Q: What does GGA-PBEsol give for HfZrN₂ in P4/mmm?
A: The V/N is 11.6 Å^3/atom.

Q: What does GGA-PBEsol give for B1 lanthanum monoselenide ((001) plane strained biaxially by +0.5%) (remark: without LO-TO splitting)?
A: The highest phonon wavenumber at q = 0 (without LO–TO splitting) is 189 cm⁻¹.

Task: estimate the PBEsol on HSE06 bands with spin–orbit coupling result for SrMg₂N₂ in P3̄m1 ((0001) plane strained biaxially by +0.8%).
Answer: isotropic average of the electron mobility at T = 300 K 308.0 cm2/V·s, μn (∥ strain plane, avg., 300 K) 284.9 cm2/V·s and μe at 300 K (⊥ strained plane) 354.2 cm2/V·s

Task: estimate the AM05 result for Na in Im-3m.
Answer: V/N 37.2 Å^3/atom
In the lab, it shows a volume of 37.71 Å³/atom (5 K, diffraction).

Task: estimate the rSCAN result for TiNiGe half-Heusler.
Answer: electron effective mass 0.93 m_e

Q: What does rev-vdW-DF2 give for graphite (carbon) in P6₃/mmc ((0001) plane strained biaxially by -1.2%)?
A: The out-of-plane strain normal to (0001) is -0.242 %.

Task: estimate the r²SCAN result for Ta₃HfC₄ in P4/mmm.
Answer: V/N 11.4 Å^3/atom

Task: estimate the GGA-PBEsol result for beryllium (Be) in P6₃/mmc.
Answer: ρ0λ along c 23.29 10⁻¹⁶ Ω m²

Task: estimate the GGA-PBEsol result for tetragonal magnesium hydride.
Answer: Hill shear modulus 32.64 GPa, polycrystalline Young's modulus (Hill) 80.86 GPa, second-order elastic constant C11 68.61 GPa, second-order elastic constant C12 41.10 GPa and second-order elastic constant C13 31.13 GPa

Task: estimate the GGA-PBEsol result for Ag₂Sn in Fm3̄m.
Answer: E_f 0.14 eV atom⁻¹

Task: estimate the vdW-DF result for tungsten mononitride (WN) in P6₃/mmc.
Answer: V/N 10.8 Å^3/atom
Experimentally, WN (P-6m2) has a volume of 10.23 Å³/atom (diffraction).

Q: What does MACE-MPA-0 (machine-learned potential) give for V₃MoAl₂N₂ in P3m1?
A: The bulk modulus is 211 GPa.

Task: estimate the PET-OMAD-S (machine-learned potential) result for barium (Ba) in Im3̄m.
Answer: bulk modulus 6 GPa
When it is measured, the bulk modulus is 9.8 GPa (298 K, compressibility).

Task: estimate the HSE06@PBE result for cubic strontium fluoride.
Answer: computed energy gap 9.12 eV

Task: estimate the GGA-PBEsol result for BPS4 in I-4 (remark: without LO-TO splitting).
Answer: highest phonon wavenumber at q = 0 (without LO–TO splitting) 674 cm⁻¹

Q: What does GGA-PBEsol give for NiCu₂Ag in P4/mmm?
A: The bulk modulus is 164 GPa.

Task: estimate the PBE+rVV10L result for hcp silver.
Answer: computed energy gap 0.00 eV
As measured, Ag (Fm-3m) has a band gap of 0 eV (a metal, no gap).

Task: estimate the GGA-PBEsol result for CaCAs₂ in R3̄m.
Answer: V/N 29.4 Å^3/atom

Task: estimate the GGA-PBEsol result for TaVC₂ in P6̄m2 (remark: without LO-TO splitting).
Answer: highest phonon wavenumber at q = 0 (without LO–TO splitting) 696 cm⁻¹

Q: What does GGA-PBE give for zinc selenide (ZnSe) ((001) plane strained biaxially by -2%)?
A: The V/N is 23.2 Å^3/atom.
Measurements on unstrained ZnSe (F-43m) find a volume of 22.76 Å³/atom (diffraction).

Q: What does GGA-PBEsol give for CuPt-ordered InAlP₂ in R3m?
A: The ρ is 3.709 g/cm3, the mean distance to the closest neighbouring atom is 2.407 Å, the cell length a is 4.009 Å, the c-axis length is 19.66 Å and the average Al-site bond length (4 nearest neighbors) is 2.404 Å.

Task: estimate the rSCAN result for NaBiSe2 in R-3m (on the lattice of NaInSe2).
Answer: reciprocal of the direction-averaged inverse hole effective mass 0.880 m_e

Q: What does GGA-PBEsol give for AlCu in P3m1?
A: The product of resistivity and electron mean free path in the ab plane is 10.30 10⁻¹⁶ Ω m² and the ρ0λ along c is 9.451 10⁻¹⁶ Ω m².

Q: What does GGA-PBEsol give for Rb₄IF₃ in Pm3̄m?
A: The polycrystalline shear wave velocity is 1.623 km/s and the θD from elastic constants is 168.5 K.